With r2SCAN meta-GGA, we obtain for orthorhombic TaScO4 (Cmc21) a calculated smallest direct gap of 4.094 eV.
Calculations on tetragonal Cu2Au (I4/mmm) (uniaxial strain ∥ [110]: -1%) with DFT (PBEsol) yield a density of states within about 0.2 eV of the Fermi level of 0.302 states/eV per atom, a mean Fermi velocity of 10.31 10⁵ m/s, an energy relative to the unstrained cell of 0.484 meV/atom and a uniaxial stress, positive in tension of -1.153 GPa.
With DFT (PBE), we obtain for trigonal InGa2N3 (P-3m1) (uniaxial strain ∥ [11-20]: -1%) a lattice constant a of 3.129 Å, a lattice constant c of 7.700 Å, a density of 7.594 g/cm³, a mean distance to the nearest neighbour of 2.171 Å, a shortest distance from In to its first shell of neighbours of 2.305 Å and a longest distance from In to its first shell of neighbours of 2.306 Å.
Calculations on HfTaNbC3 (P3m1) with DFT (PBEsol) (remark: doubtful: it includes the strain energy of another functional's geometry) yield an energy of formation of -0.80 eV/atom.
Calculations on C14 Fe2Ti (+3% [11-20] uniaxial strain, lateral dimensions fixed) with MACE-MPA-0 (machine-learned potential) yield an energy relative to the unstrained cell of 8.392 meV/atom and a uniaxial stress, positive in tension of 6.999 GPa.
With DFT-LDA, we obtain for orthorhombic AlGaN2 (Pmc21) a volume of 10.7 Å³/atom.
With DFT-LDA, we obtain for trigonal TiWSSe3 (P3m1) a density of states within about 0.2 eV of the Fermi level of 0.229 states/eV per atom.
With r2SCAN+rVV10, we obtain for trigonal Te (P3221) (uniaxial strain ∥ [1-100]: -4.5%) a calculated smallest direct gap of 0.204 eV. In experiments on unstrained Te (P3221), the band gap is 0.33 eV.
With PET-OMat-S+D3(BJ) (machine-learned potential), we obtain for alpha-InCuSe2 a volume of 24.3 Å³/atom. Measurements on InCuSe2 (I-42d) find a volume of 24.29 Å³/atom (diffraction).
Calculations on hexagonal ZnTe (P63mc) with DFT (PBE) yield a density of 5.422 g/cm³, a mean distance to the nearest neighbour of 2.675 Å, a lattice constant a of 4.367 Å, a lattice constant c of 14.32 Å and a mean distance from the Te site to its 4 nearest neighbours of 2.678 Å. Experiment gives ZnTe (cubic, F-43m) a density of 5.51 g/cm³ (298 K).
With PET-OMat-S (machine-learned potential), we obtain for RbLiCuBr4 (I-4m2) (remark: without LO-TO splitting) a top optical phonon of 217 cm-1.
Calculations on orthorhombic Ni5Pt3CoFe3 (Pmmm) with PET-OMat-S (machine-learned potential) yield an energy of formation of -0.14 eV/atom.